Computed values

At the SOGGA11-X level, 1T-hafnium disulfide (uniaxial strain ε = -3% along [11-20]) shows a calculated E_g (direct) of 4.390 eV.
According to PBEsol+D3(BJ), zinc-blende GaN (space group F-43m) (remark: without LO-TO splitting) has a maximum zone-center phonon frequency (no LO-TO splitting) of 550 cm⁻¹. In experiments on GaN (F-43m), the highest zone-centre phonon is 552 cm⁻¹.